Calculated properties

Measurements on BeTe (F-43m) find a smallest direct gap of 4.1 eV (zinc blende, 300 K, optical reflection). According to G0W0 from r2SCAN, BeTe [F-43m] (start: r²SCAN) has a least direct gap by G0W0 from r2SCAN of 5.06 eV and an excess of the least direct gap over the band gap by G0W0 from r2SCAN of 1.83 eV. According to DFT-r2SCAN, LiCo2 [Fd-3m] has a net moment of 1.12 μB/atom. As measured, K2Te (Fm-3m) has a cohesive energy of 2.52 eV per atom (heats of formation). As measured, K2Te (phase not stated) has a density of 2.51 g/cm³ (cubic). At the DFT-r2SCAN level, K2Te [P4_2/mnm] shows a density of 2.07 g/cm³ and a cohesive energy of 2.44 eV/atom. According to DFT-r2SCAN, K2Mg3Te4 [Cm] has an electronic permittivity of 4.48. Experiment gives BiNbO4 (Pnna) a band gap of 3.08 eV (powder, diffuse reflectance). Experiment gives BiNbO4 (P-1) a band gap of 3.36 eV (powder, diffuse reflectance). Experiment gives BiNbO4 (phase not stated) a density of 7.297 g/cm³ (from XRD lattice parameters). At the DFT-HSE06 level, BiNbO4 [Pnna] shows a computed least direct gap of 4.53 eV, a computed band gap with spin-orbit coupling of 4.17 eV, a density of 7.24 g/cm³ and an energy above competing phases of -37 meV/atom. At the DFT-r2SCAN level, the (210) surface of CaIn4Sn4 [I4/mmm] shows a work function of 3.85 eV. Measurements on DyGa (Cmcm) find an ordered moment of 9.8 μB (for Dy, give or take 0.2, at 3 K, by neutron diffraction). At the DFT-r2SCAN level, DyGa [Cmcm] (remark: 4f moments left out) shows a largest atomic moment of 0.08 μB, a magnetisation of 0.06 T, a size of the spin polarisation at Fermi level of 38 % and a lead of parallel spins over the best other order of 8 meV per magnetic atom. At the DFT-r2SCAN level, ordered Sc1.5In0.5N [P6_3/mmc] shows a volume of 15.1 Å³/atom. According to r2SCAN+rVV10, Zn4Ge3Se10 [I-42d] has a density of 5.09 g/cm³, an energy above competing phases of 9 meV/atom and a cohesive energy of 3.24 eV/atom. According to the Boltzmann equation for a metal (on r2SCAN's electron-phonon coupling, with PBEsol's spin-orbit correction), Sc2HfTaCN3 [P4mm] (spin-orbit: if heavy) has a phonon-limited resistivity at 300 K in r2SCAN, with any correction for spin-orbit coupling of 24.79 μΩ cm, a phonon-limited resistivity at 300 K along the best direction of 17.65 μΩ cm, a ratio of the highest to the lowest resistivity by direction of 7.36, a mean free path of electrons at 300 K in r2SCAN, with any correction for spin-orbit coupling of 6.9 nm, a Drude lifetime of the electrons at 300 K in r2SCAN, with any correction for spin-orbit coupling of 7.8 fs and a resistivity at 300 K of a square wire 8 nm wide in r2SCAN, with any correction for spin-orbit coupling of 28.8 μΩ cm. Measurements on CdSnP2 (chalcopyrite, I-42d) find a density of 4.86 g/cm³ (from lattice constants). According to DFT-r2SCAN, CdSnP2 [Pna2_1] has a density of 4.76 g/cm³, an energy above competing phases of -21 meV/atom and a cohesive energy of 2.95 eV/atom. According to DFT-r2SCAN, a (0001)-oriented surface of kagome FeSn has a surface energy of 1.02 J/m2. According to DFT-HSE06, As2Se3 [Pnma] (carriers: electrons) has a least vertical distance from the electrons' band to the next, near its edge, in HSE06, up to 5 eV of 0.00 eV and a limited density-of-states mass of the electrons in HSE06 of 1.02 mₑ. At the DFT-HSE06 level, AgHg2AlTe4 [I-42m] shows a computed least direct gap of 0.92 eV, a density of 6.58 g/cm³ and an energy above competing phases of 3 meV/atom. According to r2SCAN+U, a (11-20)-oriented surface of NiPtO3 [R3c] has a surface energy of 1.95 J/m2. At the r2SCAN, harmonic level, ordered Hf0.5Zr0.5N [R-3m] shows a lowest optical phonon at Γ (negative if imaginary) by r2SCAN of 137 cm⁻¹, a highest phonon at Γ without the LO shift by r2SCAN of 515 cm⁻¹, a lowest phonon among the waves that double the cell (negative if imaginary) by r2SCAN of 89 cm⁻¹, a most imaginary phonon (negative, or 0 if there is none) by r2SCAN of 0 cm⁻¹, a top of the phonon spectrum by r2SCAN of 531 cm⁻¹ and a mean phonon frequency by r2SCAN of 322 cm⁻¹. When TaON (C2/m) is measured, the smallest direct gap is 2.59 eV (powder, optical). When TaON (P21/c) is measured, the band gap is 2.5 eV. At the r2SCANh level, TaON [Pca21] shows a computed least direct gap of 2.85 eV, a computed band gap with spin-orbit coupling of 2.85 eV, a density of 11.30 g/cm³ and an energy above competing phases of 60 meV/atom. According to r2SCAN+U, with HSE06's ε∞, Mg3NiO4 [Pm-3m] has a static permittivity of 10.0. According to DFT-HSE06, LiCaN [Pna21] has a computed least direct gap of 2.87 eV. According to r2SCAN+rVV10, Li2Cd5SiTe8 [I-4m2] has an energy of formation of -0.51 eV/atom. According to phonons alone in r2SCAN, at 300 K, Ba3Bi4O12 [Im-3m] has a mean free path of electrons at 300 K in r2SCAN of 10.1 nm. At the AMSET without the carriers' screening of phonons (r2SCAN's bands fitted to HSE06's, with spin-orbit coupling) level, La3Au3Sb4 [I-43d] (temperature: 600, bands: hse06, carriers: holes, doping: 19) shows a Seebeck coefficient with 10¹⁹ holes per cm³ at 600 K by AMSET of 473 μV/K, a peak power factor with holes at 600 K by AMSET of 48.4 μW/(cm K²), a peak power factor with holes at 600 K by AMSET along the best axis of 48.4 μW/(cm K²), a ratio of the best axis's peak power factor with holes at 600 K by AMSET to the worst axis's at that doping of 1.0 and a peak figure of merit with holes at 600 K for an assumed lattice of 1.56. At the r2SCANh level, Cs2Lu4Ga4Hf4O21 [P3] shows a static permittivity of 13.8. At the PBE0 level, SrAlGeO3(BO3) [P-3] shows a computed band gap of 6.49 eV.